MgLa2Co2 (space group Immm, orthorhombic), (010) surface, 5.7 Å slab by r²SCAN → computed energy gap 0.00 eV
Mg2La3Ag (space group P4/mmm) by DFT-LDA → computed energy gap 0.00 eV
V2S (space group P4/nmm) by HSE06+D3(BJ) → computed energy gap 0.00 eV
stannite Cu2HgSiTe4 (space group I-42m), (100) surface, 15.2 Å film by HSE → computed energy gap 0.35 eV
Mg3ZnAl3Ge2 (space group P-62m, hexagonal), (10-10) surface, 17.5 Å slab by r²SCAN+rVV10 → computed energy gap 0.00 eV
In2Te (space group Cmcm, orthorhombic), (100) surface, 4.3 Å slab by HSE12s → computed energy gap 0.00 eV
ScCl3 (scandium chloride) (space group R-3, rhombohedral) by DFT-LDA → computed energy gap 3.49 eV
In2GeTe (space group I-42d, tetragonal), (110) surface, 6.8 Å slab by DFT-LDA → computed energy gap 0.39 eV
Cr2Fe (space group Fmmm) by HSE → computed energy gap 0.00 eV
Ba2CdTeO6 (space group Fm-3m, cubic) by HSE → computed energy gap 2.96 eV [experimental value: Ba2CdTeO6 (I4/m): band gap = 3.3 eV (powder, diffuse reflectance)]
Ra2TeH2 (space group I4/mmm, tetragonal), (101) surface, 4.2 Å slab by HSEsol → computed energy gap 2.67 eV
ordered In0.375Ga0.125Al0.5Sb0.875As0.125 (space group Pm, monoclinic) by r²SCAN50 → computed energy gap 2.78 eV
Mg3Y2Cu2 (space group Cmmm) by HISS+SOC (remark: doubtful: it relaxed to a cell whose proportions differ from the given one's by over 8%) → computed energy gap 0.00 eV
ZnTiO3 (zinc metatitanate) (space group Cmc2_1, orthorhombic), (110) surface, 11.8 Å slab by HSE → computed energy gap 4.44 eV [experimental value: bulk ZnTiO3 (R-3): band gap = 3.1 eV]
ordered Mo0.5W1.5OsTe4 (space group P1, triclinic) by HSE → computed energy gap 0.79 eV
zinc blende beryllium sulfide by GGA-PBEsol → computed energy gap 2.91 eV [experimental value: band gap = 5.5 eV]
Pb2O3 (lead sesquioxide) (space group Pnma, orthorhombic), (001) surface, 8.8 Å slab by GGA-PBEsol → computed energy gap 0.77 eV
CrIr (space group P-6m2), (11-20) surface, 9.3 Å film by DFT-LDA → computed energy gap 0.00 eV
ZrTiZnGa (space group I-4m2, tetragonal), (100) surface, 4.1 Å slab by vdW-DF2 → computed energy gap 0.00 eV
Ti4Mo (space group I4/m, tetragonal), (100) surface, 7.2 Å slab by GGA-PBEsol → computed energy gap 0.00 eV
fergusonite yttrium tantalate (space group C2/c, monoclinic) by HSE → computed energy gap 5.74 eV [experimental value: band gap = 5.0 eV (transmittance)]
Pt2Cu (space group Pnma, orthorhombic), (001) surface, 16.2 Å slab by HSE → computed energy gap 0.00 eV
TaNbS4 (space group Pm) by DFT-LDA → computed energy gap 0.00 eV
In3PAs2 (space group Imm2, orthorhombic) by r²SCAN → computed energy gap 0.37 eV [experimental value: In3PAs2 (alloy, F-43m): band gap = 0.7 eV (0 K, transmission edge and photoluminescence)]
Fe3Ni2 (space group Pmna, orthorhombic), (100) surface, 8.0 Å slab by GGA-PBEsol → computed energy gap 0.00 eV
Nb5VW4 (space group P4/mmm, tetragonal), (101) surface, 9.4 Å slab by HSE → computed energy gap 0.00 eV
RuRhAlSi (space group F-43m, cubic), (110) surface, 10.4 Å slab by vdW-DF3-opt1 → computed energy gap 0.00 eV
Ge2SSe (space group Pmc21), sheet, 1 layer by DFT-LDA → computed energy gap 1.21 eV [experimental value: bulk Ge2SSe (alloy, Pnma): band gap = 1.28 eV (optical absorption)]
AsSe2 (space group C2, monoclinic), ultrathin sheet, 1L by HSE03 → computed energy gap 2.42 eV
ordered Mg0.375Zn0.5Cd0.125S0.25Se0.25Te0.5 (space group P1, triclinic) by r²SCAN → computed energy gap 2.09 eV
Pd6AuZn2 (space group Fmmm, orthorhombic), (001) surface, 12.0 Å slab by r²SCAN → computed energy gap 0.00 eV
RbKTlFeO4 (space group I-4) by HSE (remark: not the ground state) → computed energy gap 2.23 eV